Calculations on CoPtSi₄ [R3̄m, rhombohedral] with DFT-LDA yield a mean density of states in a window of roughly ±0.4 eV centred on E_F of 0.233 states/eV per atom. Calculations on trigonal tellurium (+3.6% uniaxial strain along [0001]) with r2SCAN meta-GGA yield a wavenumber of the lowest-lying optical phonon at the Brillouin zone centre (negative if imaginary) of 79.55 cm⁻¹. With r2SCAN meta-GGA, we obtain for NbMoCN [P3m1] (+1.2% biaxial strain in the (0001) plane) a mean density of states in a window of roughly ±0.2 eV centred on E_F of 0.335 states/eV per atom. Calculations on an ultrathin sheet of manganese dichloride with LDA+U yield an EA of 3.70 eV. Calculations on Mo₃ReS₇Te [P3m1, trigonal] with rVV10 yield a cell parameter a of 3.231 angstrom, a c-axis lattice parameter of 25.52 angstrom, a crystal density of 5.946 g/cm³ and a mean nearest-neighbour (NN) spacing of 2.464 angstrom. Calculations on InO₄SrV [I4mm, tetragonal] (at 5 GPa) with WC (remark: doubtful: the cells may be in different spin or electronic states, so their differences needn't come from the stated change) yield a mean density of states in a window of roughly ±0.2 eV centred on E_F of 0.325 states/eV per atom. With LDA (VWN), we obtain for cubic tetranickel nitride a mean density of states in a window of roughly ±0.2 eV centred on E_F of 1.581 states/eV per atom, a spin polarization P close to the Fermi level of -39.08 % and a largest atomic spin magnetic moment of 0.586 μ_B. With r2SCAN meta-GGA, we obtain for Li2CoMn3O8 [R-3m] a magnetic moment per atom of 0.57 μB/atom. Calculations on In5Ga3Te3Se5 [Cm] (-1% uniaxial strain along [010]) with SevenNet-l3i5+D3(BJ) (machine-learned potential) yield a strain energy E_s of 0.368 meV per atom and a σ (uniaxial, tension positive) of -0.395 GPa. With r2SCAN meta-GGA, we obtain for Fe4AlGaO8 [F-43m] a mean density of states in a window of roughly ±0.4 eV centred on E_F of 0.348 states/eV per atom, a spin polarization P close to the Fermi level of -100 % and a largest atomic spin magnetic moment of 3.921 μ_B. Calculations on MoTe₄Ti [P6̄m2, hexagonal] (+1.5% shear strain between [1-100] and [11-20]) with rev-vdW-DF2 yield a mean nearest-neighbour (NN) spacing of 2.752 angstrom, a distance from molybdenum to the closest atom in its first coordination shell of 2.741 angstrom and a maximum first-shell Mo–neighbour separation r_max of 2.753 angstrom. Calculations on an ultrathin sheet of BNO₂ with PBE0@PBE yield a calculated lowest direct band-gap energy E_dir of 3.191 eV. Calculations on AuInSeTe [P3m1] with DFT (PBE) yield a cell parameter a of 4.469 angstrom, a c-axis lattice parameter of 7.335 angstrom, a crystal density of 6.785 g/cm³, a mean nearest-neighbour (NN) spacing of 2.677 angstrom, a distance from tellurium to the closest atom in its first coordination shell of 2.908 angstrom and a maximum first-shell Te–neighbour separation r_max of 3.106 angstrom. With r2SCAN meta-GGA, we obtain for HfRhSi [P6̄2m, hexagonal] a mean density of states in a window of roughly ±0.2 eV centred on E_F of 0.525 states/eV per atom. With DFT-LDA, we obtain for BrPTa [P3̄m1, trigonal] a mean density of states in a window of roughly ±0.4 eV centred on E_F of 0.422 states/eV per atom. Calculations on GeSiC [Imm2] (+2% biaxial strain in the (001) plane, other dimensions held) with DFT (PBEsol) (remark: doubtful) yield a strain energy E_s of 9.728 meV per atom. Calculations on Ge₃Si₃Sn₂ [P3m1, trigonal] with DFT (PBE) yield a single-crystal elastic constant C44 of 32.31 GPa. Calculations on magnesium dichloride [Pnnm, orthorhombic] with DFT-LDA yield a bulk modulus of 47 GPa. Calculations on Pb2ZrSnO6 [P4/mmm] with MACE-MPA-0 (machine-learned potential) yield a wavenumber of the lowest-lying optical phonon at the Brillouin zone centre (negative if imaginary) of -124.2 cm⁻¹. Calculations on MoTaW₂ [Pmmm, orthorhombic] with DFT (PBEsol) (remark: without LO-TO splitting) yield a highest Γ-point phonon frequency of 254 cm⁻¹. With DFT (PBE), we obtain for GeSn [P6₃/mmc, hexagonal] a mean density of states in a window of roughly ±0.2 eV centred on E_F of 0.520 states/eV per atom, a Fermi velocity averaged over the Fermi surface of 9.757 10⁵ m/s, a G_VRH of 14.54 GPa, a VRH Young's modulus of 39.54 GPa, an energy difference ΔE with respect to the wurtzite phase of 153.6 meV per atom and a Poisson's ratio (Voigt–Reuss–Hill average) of 0.360. Calculations on Ba2NiWO6 [Fm-3m] with DFT (PBEsol) yield a G_VRH of 74.94 GPa, a VRH Young's modulus of 192.3 GPa, a single-crystal elastic constant C11 of 228.9 GPa, a single-crystal elastic constant C12 of 107.2 GPa, a single-crystal elastic constant C44 of 86.13 GPa and a largest atomic spin magnetic moment of 1.580 μ_B. Measurements on it find an ordered moment of 2.3 μB (perovskite, for Ni, neutron diffraction). Calculations on Ba2YNbO6 [Fm-3m] with r2SCAN meta-GGA (remark: without LO-TO splitting) yield a highest Γ-point phonon frequency of 808 cm⁻¹. When it is measured, the highest zone-centre phonon is 806 cm⁻¹ (powder, Raman). Calculations on manganese disulfide [Pa3̄, cubic] (no spin) with DFT-LDA (remark: doubtful: the average over energy may be far from the value at the Fermi level itself, and can even change the other way) yield a mean density of states in a window of roughly ±0.4 eV centred on E_F of 1.390 states/eV per atom.